Compound & Symmetry & Case & experiment & Theory & Remark & Result \\
\hline
Bi$_2$O$_2$Se (bismuth oxyselenide) & No. 139 & -1.5% [001] uniaxial strain & unstrained Bi2O2Se (tetragonal layered, I4/mmm): a = 3.88, c = 12.16 Å & DFT (PBEsol) & - & lattice parameter a 3.886 Å; c 11.97 Å; crystallographic density D$_x$ 9.719 g/cm3; ⟨d$_{NN}$⟩ 2.501 Å; shortest O nearest-neighbour distance 2.313 Å; largest O–ligand distance in the first coordination shell 2.313 Å \\
TiTaAl$_6$ & No. 123 & biaxial ε$_∥$ = -1%, (001) plane & - & DFT (PBE) & - & lattice parameter a 3.811 Å; c 8.657 Å; crystallographic density D$_x$ 5.162 g/cm3; ⟨d$_{NN}$⟩ 2.694 Å; shortest Al nearest-neighbour distance 2.694 Å; largest Al–ligand distance in the first coordination shell 2.892 Å \\
2H-tungsten(IV) sulfide & - & - & a = 3.164, c = 12.35 Å (hexagonal P63/mmc), density = 7.6 g/cm³ & r2SCAN+D3(BJ) & - & lattice parameter a 3.167 Å; c 12.41 Å; crystallographic density D$_x$ 7.638 g/cm3; ⟨d$_{NN}$⟩ 2.404 Å; shortest S nearest-neighbour distance 2.404 Å; largest S–ligand distance in the first coordination shell 2.404 Å \\
TaOsAgZn & No. 99 & at 8 GPa & - & DFT (PBEsol) & - & lattice parameter a 3.280 Å; c 5.551 Å; crystallographic density D$_x$ 15.14 g/cm3; ⟨d$_{NN}$⟩ 2.536 Å \\
In4Te2SeS & P3m1 & - & - & PBE+D3(BJ) & - & lattice parameter a 4.133 Å; c 16.82 Å; crystallographic density D$_x$ 5.508 g/cm3; ⟨d$_{NN}$⟩ 2.717 Å \\
FeCoO$_2$ & No. 10 & biaxial ε$_∥$ = -1.5%, (100) plane & - & DFT (PBEsol) & - & lattice parameter a 3.168 Å; lattice parameter b 2.747 Å; c 4.118 Å; crystallographic density D$_x$ 6.874 g/cm3; ⟨d$_{NN}$⟩ 2.059 Å; shortest Co nearest-neighbour distance 2.059 Å \\
HfTiW$_2$Mo$_2$ & No. 44 & - & - & DFT (PBEsol) & - & lattice parameter a 5.228 Å; lattice parameter b 5.297 Å; c 7.442 Å; crystallographic density D$_x$ 12.66 g/cm3; ⟨d$_{NN}$⟩ 2.772 Å; shortest W nearest-neighbour distance 2.629 Å \\
half-Heusler titanium cobalt antimonide & - & biaxial ε$_∥$ = -1.2%, (111) plane & unstrained TiCoSb (C1b half-Heusler, F-43m): a = 5.883 Å (X-ray powder diffraction) & DFT (PBE) & - & lattice parameter a 5.863 Å; crystallographic density D$_x$ 7.535 g/cm3; ⟨d$_{NN}$⟩ 2.526 Å; shortest Co nearest-neighbour distance 2.522 Å; largest Co–ligand distance in the first coordination shell 2.588 Å; (111) out-of-plane strain 1.031 % \\
Cs2MnZnF6 & P4/mmm & - & - & PBE+U & - & lattice parameter a 4.353 Å; c 8.663 Å \\
CdInAlO$_4$ & No. 160 & biaxial ε$_∥$ = +1.5%, (0001) plane & - & DFT (PBEsol) & - & lattice parameter a 3.370 Å; c 26.64 Å; crystallographic density D$_x$ 6.048 g/cm3; ⟨d$_{NN}$⟩ 2.000 Å; shortest In nearest-neighbour distance 2.186 Å; largest In–ligand distance in the first coordination shell 2.225 Å \\
YSc2AlN4 & C2/m & +1% biaxial strain in the (100) plane & - & DFT (PBE) & - & lattice parameter a 10.58 Å; lattice parameter b 3.231 Å; c 5.647 Å; crystallographic density D$_x$ 4.570 g/cm3; ⟨d$_{NN}$⟩ 2.212 Å; shortest Y nearest-neighbour distance 2.345 Å \\
InSnO$_3$Br & No. 47 & biaxial ε$_∥$ = +0.8%, (001) plane & - & DFT (PBEsol) & - & lattice parameter a 3.625 Å; lattice parameter b 4.033 Å; c 6.579 Å; crystallographic density D$_x$ 6.239 g/cm3; ⟨d$_{NN}$⟩ 2.124 Å; shortest In nearest-neighbour distance 2.000 Å \\
In$_2$Ga$_2$P$_3$Sb & No. 38 & -2.4% [100] uniaxial strain & - & DFT (PBE) & - & lattice parameter a 4.082 Å; lattice parameter b 8.326 Å; c 12.04 Å; crystallographic density D$_x$ 4.739 g/cm3; ⟨d$_{NN}$⟩ 2.483 Å; shortest P nearest-neighbour distance 2.405 Å \\
Mn3FeSn2O8 & C2/m & - & - & PBE+U & - & lattice parameter a 10.91 Å; lattice parameter b 6.349 Å; c 6.323 Å; β angle of the conventional unit cell 125.3 degrees \\
TiNbGeSi$_3$ & No. 5 & -1% [100] uniaxial strain & - & DFT (PBEsol) & - & lattice parameter a 4.776 Å; lattice parameter b 8.341 Å; c 4.942 Å; crystallographic density D$_x$ 5.729 g/cm3; ⟨d$_{NN}$⟩ 2.555 Å; shortest Si nearest-neighbour distance 2.537 Å \\
YScSb4 & Amm2 & at 1 GPa & - & DFT (PBE) & - & lattice parameter a 4.394 Å; lattice parameter b 4.292 Å; c 16.32 Å; crystallographic density D$_x$ 6.701 g/cm3; ⟨d$_{NN}$⟩ 3.107 Å; shortest Sb nearest-neighbour distance 3.071 Å \\
Hf₂SrBaO₆ & P4/mmm & -0.5% (001) biaxial strain & - & DFT (PBEsol) & - & lattice parameter a 5.818 Å; c 4.142 Å; crystallographic density D$_x$ 8.031 g/cm3; ⟨d$_{NN}$⟩ 2.229 Å; shortest Sr nearest-neighbour distance 2.901 Å; largest Sr–ligand distance in the first coordination shell 2.909 Å \\
Fe$_3$CoPtNi & No. 99 & - & - & DFT-LDA & - & lattice parameter a 2.941 Å; c 7.954 Å; crystallographic density D$_x$ 11.60 g/cm3; ⟨d$_{NN}$⟩ 2.425 Å \\
BaCrSb2 & I4/mmm & +0.75% uniaxial strain along [001] & - & DFT (PBE) & - & lattice parameter a 4.398 Å; c 25.25 Å; crystallographic density D$_x$ 5.886 g/cm3; ⟨d$_{NN}$⟩ 3.044 Å; shortest Sb nearest-neighbour distance 2.752 Å; largest Sb–ligand distance in the first coordination shell 3.110 Å \\
HfVSiGe & No. 25 & biaxial ε$_∥$ = +2.4%, (001) plane & - & DFT (PBEsol) & - & lattice parameter a 3.033 Å; lattice parameter b 8.521 Å; c 4.977 Å; crystallographic density D$_x$ 8.525 g/cm3; ⟨d$_{NN}$⟩ 2.649 Å; shortest Hf nearest-neighbour distance 2.863 Å \\
As$_4$Se$_3$S$_3$ & - & free-standing 2D crystal, +2% uniaxial strain along the shortest lattice vector & - & DFT (PBE) & doubtful & lattice parameter a 4.624 Å \\
V$_2$MnSi & No. 225 & - & - & DFT (PBEsol) & - & lattice parameter a 5.770 Å; crystallographic density D$_x$ 6.393 g/cm3; ⟨d$_{NN}$⟩ 2.499 Å \\
Li$_5$Ti$_2$Ni$_5$O$_{12}$ & No. 5 & - & - & PBE+U & - & lattice parameter a 5.026 Å; lattice parameter b 8.948 Å; c 9.831 Å; β angle of the conventional unit cell 101.2 degrees \\
Ba$_2$SrMn$_3$O$_7$ & No. 47 & - & - & PBE+U & - & lattice parameter a 3.996 Å; lattice parameter b 4.034 Å; c 12.05 Å \\
MoReS$_4$ & No. 164 & - & - & PBE+D3(BJ) & - & lattice parameter a 3.147 Å; c 23.85 Å; crystallographic density D$_x$ 6.663 g/cm3; ⟨d$_{NN}$⟩ 2.395 Å \\
GeHfO$_4$ & No. 65 & -1.6% [001] uniaxial strain & - & DFT (PBE) & - & lattice parameter a 6.639 Å; lattice parameter b 6.736 Å; c 3.029 Å; crystallographic density D$_x$ 7.725 g/cm3; ⟨d$_{NN}$⟩ 1.959 Å; shortest Hf nearest-neighbour distance 2.057 Å \\
GaSc3O6 & R-3 & at 6 GPa & - & DFT (PBE) & - & lattice parameter a 5.258 Å; c 14.46 Å; crystallographic density D$_x$ 4.324 g/cm3; ⟨d$_{NN}$⟩ 2.024 Å; shortest Ga nearest-neighbour distance 2.012 Å; largest Ga–ligand distance in the first coordination shell 2.012 Å \\
In2PtBi2 & C2/c & +2.4% biaxial strain in the (001) plane & - & DFT (PBE) & - & lattice parameter a 12.35 Å; lattice parameter b 6.723 Å; c 6.490 Å; crystallographic density D$_x$ 10.39 g/cm3; ⟨d$_{NN}$⟩ 2.877 Å; shortest Bi nearest-neighbour distance 2.950 Å \\
Sn₆Mn₃Fe₃Er & P6mm & - & - & DFT (PBE) & - & lattice parameter a 5.437 Å; c 8.968 Å \\
GdBi$_2$O$_4$I & No. 123 & at 6 GPa & GdBi2O4I (P4/mmm) at ambient pressure: a = 3.926, c = 9.578 Å (diffraction) & DFT (PBEsol) & - & lattice parameter a 3.867 Å; c 9.046 Å; crystallographic density D$_x$ 9.404 g/cm3; ⟨d$_{NN}$⟩ 2.389 Å; shortest Gd nearest-neighbour distance 2.372 Å; largest Gd–ligand distance in the first coordination shell 2.372 Å \\
Ag$_5$Cl$_4$Br & No. 139 & - & - & DFT (PBEsol) & - & lattice parameter a 3.899 Å; c 27.33 Å; crystallographic density D$_x$ 6.082 g/cm3; ⟨d$_{NN}$⟩ 2.696 Å \\
MnFe$_3$B$_4$ & No. 6 & - & - & DFT (PBEsol) & - & lattice parameter a 4.004 Å; lattice parameter b 2.952 Å; c 5.348 Å; crystallographic density D$_x$ 6.980 g/cm3; ⟨d$_{NN}$⟩ 1.961 Å; β angle of the conventional unit cell 90.05 degrees \\